Simulation summary

Calculations on GaY4PS2 (space group P2/m, monoclinic) with DFT-PBEsol (remark: without LO-TO splitting) yield a highest optical phonon frequency at Γ of 306 cm^-1.
Calculations on Ta$_2$W$_4$Mo (space group #166) (-0.8% uniaxial strain along [0001]) with PET-MAD-S 1.6 (machine-learned potential) (remark: without LO-TO splitting) yield a highest optical phonon frequency at Γ of 212 cm^-1.
With rev-vdW-DF2, we obtain for 2H-WSe$_2$ (space group #194) (-3% uniaxial strain along [11-20]) (remark: without LO-TO splitting) a highest optical phonon frequency at Γ of 303 cm^-1. In experiments on unstrained WSe2 (P63/mmc), the highest zone-centre phonon is 310 cm⁻¹ (resonant Raman scattering).
Calculations on Ge$_4$SnS$_3$Se$_2$ (space group #44) with DFT-r2SCAN (remark: doubtful: it relaxed to a cell whose proportions differ from the given one's by over 8%; without LO-TO splitting) yield a highest optical phonon frequency at Γ of 285 cm^-1.
With DFT-r2SCAN, we obtain for Sc$_2$ZrTiAg$_8$ (space group #139) (remark: without LO-TO splitting) a highest optical phonon frequency at Γ of 235 cm^-1.
Calculations on Pb$_3$Sn$_3$S$_2$Se$_4$ (space group #164) with PET-OMAD-S (machine-learned potential) (remark: without LO-TO splitting) yield a highest optical phonon frequency at Γ of 209 cm^-1.
Calculations on GeBi$_2$Te$_4$ (space group #166) (on the lattice of SnBi2Te4) with rVV10 (remark: without LO-TO splitting) yield a highest optical phonon frequency at Γ of 133 cm^-1. When unstrained GeBi2Te4 (R-3m) is measured, the highest zone-centre phonon is 159.8 cm⁻¹ (single crystal, 4 K, Raman scattering).
Calculations on 2H-BaNiO3 (space group P63/mmc) (+1% biaxial strain in the (0001) plane) with DFT-r2SCAN (remark: without LO-TO splitting) yield a highest optical phonon frequency at Γ of 645 cm^-1.
Calculations on Rb$_2$Ga$_2$SeTe$_3$ (space group #5) with DFT-PBEsol (remark: without LO-TO splitting) yield a highest optical phonon frequency at Γ of 234 cm^-1.
Calculations on BaLaAu2Sn2 (space group P-3m1) (+1.5% uniaxial strain along [0001]) with DFT-PBEsol (remark: without LO-TO splitting) yield a highest optical phonon frequency at Γ of 156 cm^-1.
Calculations on Sn$_3$Si$_2$Ge (space group #44) (-1% biaxial strain in the (001) plane) with DFT-HSE06 (remark: without LO-TO splitting) yield a highest optical phonon frequency at Γ of 397 cm^-1.
Calculations on tau-MnAl (-2.4% biaxial strain in the (110) plane, other dimensions held) with DFT-PBEsol (remark: without LO-TO splitting) yield a highest optical phonon frequency at Γ of 377 cm^-1.